## MoNbS3Se (No. 156)
GFN1-xTB (tight binding) results
mean atomic volume: 17 A^3/atom

## Cr2TiZrN4 (No. 10)
DFT (PBEsol) results
mean atomic volume: 9 A^3/atom

## Al2Se3 (No. 169), at 2 GPa
PET-OMat-S+D3(BJ) (machine-learned potential) results
mean atomic volume: 23 A^3/atom
lab value: Al2Se3 (Cc) at ambient pressure: volume 24.63 Å³/atom (diffraction)

## anatase (TiO2), -3% biaxial strain parallel to (110)
r2SCAN+rVV10 results
mean atomic volume: 11 A^3/atom
lab value: unstrained TiO2 (I41/amd): volume 11.36 Å³/atom (diffraction)